We ran GGA-PBE on SnGe3Sb4 (P-3m1, trigonal) and found that its N(E) within ~0.4 eV of E_F is 0.492 states/eV per atom. We ran GGA-PBEsol on the (10-10) surface of PtCrSb2 (P-3m1) (14.3 Å film) and found that its N(E) within ~0.2 eV of E_F is 0.491 states/eV per atom, its spin polarization near E_F is 15.22 % and its maximum spin magnetic moment on a single atom is 2.985 Bohr magnetons. We ran GGA-PBEsol on a slab cut parallel to the (10-10) plane of PtTe (roughly 7 angstroms thick) and found that its electron work function is 4.57 eV. We ran r²SCAN+rVV10 on SnBiSbTe4 (R3m) and found that its calculated max. energy gap near E_F is 0.389 eV and its calculated energy gap between occupied and unoccupied states is 0.389 eV. When the neutral point defect V(O) (site 2 of 4) in Li2SrNb2O7 (Cmcm, orthorhombic) (24-atom cell, μ_i = μ_i(pure element)) is calculated with GGA-PBE, the E_f is 5.47 eV. When TaNb2C3 (I4/mmm) is calculated with GGA-PBE, the cell length a is 3.168 Å, the unit-cell edge length c is 13.46 Å, the mass per unit volume is 9.904 g cm⁻³, the average nearest-neighbour interatomic distance is 2.227 Å and the minimum interatomic distance is 2.221 Å. When CdSe (P63mc) is measured, the volume is 28.05 Å³/atom (diffraction). We ran SevenNet-0+D3(BJ) (machine-learned potential) on cubic cadmium selenide (F-43m, cubic) and found that its volume per atom is 28.8 Å³ per atom. When CrMoCN (11-20) (P-6m2, hexagonal) (5.5-Å-thick slab) is calculated with GGA-PBE (remark: doubtful: it includes the strain energy of another functional's geometry), the γ_surf is 2.94 J/m². When a neutral Re vacancy in Re2MoO9 (Cmmm) (24-atom cell, from the pure elements) is calculated with GGA-PBE (remark: doubtful), the E_f is 11.25 eV. In the lab, Co (Fm-3m) shows a Debye temperature of 410 K (cubic). In the lab, Co (P63/mmc) shows a longitudinal speed of sound of 5.732 km/s and a transverse speed of sound of 3.04 km/s (polycrystal). When fcc cobalt is calculated with MACE-MPA-0 (machine-learned potential), the longitudinal sound speed in the polycrystalline material is 6.216 km/s, the polycrystalline transverse sound velocity is 3.428 km/s and the θ_D^el is 513.0 K. We ran GGA-PBE on IrAg (P-6m2, hexagonal) and found that its cell length a is 2.751 Å, its unit-cell edge length c is 4.857 Å, its mass per unit volume is 15.65 g cm⁻³, its average nearest-neighbour interatomic distance is 2.751 Å and its average distance between Ir and its 12 nearest neighbours is 2.827 Å. Experiment gives TiO2 (phase not stated) an ionisation energy of 7.3 eV. We ran GGA-PBEsol on the (010) surface of TiO2 (Pnma) (5.7 Å film) and found that its ionisation energy is 7.84 eV. When Ru (hexagonal close packed, P63/mmc) is measured, the density is 12.2 g/cm³. When face-centered cubic ruthenium is calculated with GGA-PBEsol, the cell length a is 3.766 Å, the mass per unit volume is 12.56 g cm⁻³, the average nearest-neighbour interatomic distance is 2.663 Å and the minimum interatomic distance is 2.663 Å. When the (001) surface of Pt2Mo-type VNi2 (Immm) (11.3 Å film) is calculated with WC, the γ_surf is 3.40 J/m². In the lab, Ni (Fm-3m) shows an ordered moment of 0.62 μB (for Ni, neutron scattering). When nickel (Fm-3m, cubic) is calculated with rSCAN, the N(E) within ~0.4 eV of E_F is 1.217 states/eV per atom, the spin polarization near E_F is -77.12 % and the maximum spin magnetic moment on a single atom is 0.711 Bohr magnetons. We ran LDA on TaW (010) (Imma, orthorhombic) (9.1-Å-thick slab) and found that its N(E) within ~0.2 eV of E_F is 0.799 states/eV per atom. We ran GGA-PBE on the (11-20) surface of Y2OTe2 (P-6m2) (4.0 Å film) and found that its γ_surf is 0.50 J/m². We ran r²SCAN on Si3Ge5 (P-43m, cubic) and found that its volume per atom is 21.7 Å³ per atom. We ran PET-MAD-S 1.6 (machine-learned potential) on the (001) surface of scheelite-type LuVO4 (I41/a) (5.5 Å film) and found that its γ_surf is 0.80 J/m². When Cr3Si-type Mo3Al is calculated with GGA-PBE, the N(E) within ~0.4 eV of E_F is 0.455 states/eV per atom. We ran AM05 on BaAg2SnSe4 (010) (I222, orthorhombic) (11.1-Å-thick slab) (remark: doubtful: it includes the strain energy of another functional's geometry) and found that its γ_surf is 0.23 J/m². In the lab, AlSb (F-43m) shows a volume of 28.86 Å³/atom (diffraction). When zinc blende aluminum antimonide is calculated with r²SCAN, the volume per atom is 29.6 Å³ per atom. When InB3N4 (P-43m, cubic) is calculated with PET-MAD-S 1.6 (machine-learned potential), the compression modulus is 288 GPa. We ran revPBE on magnesium metasilicate (001) (C2/m, monoclinic) (16.5-Å-thick slab) and found that its electron affinity (EA) is 2.91 eV.